DFT results

Formula  Functional  Volume [Å³ per atom]  lab value
fcc Ni  DFT-PBEsol  10  volume 10.94 Å³/atom (diffraction)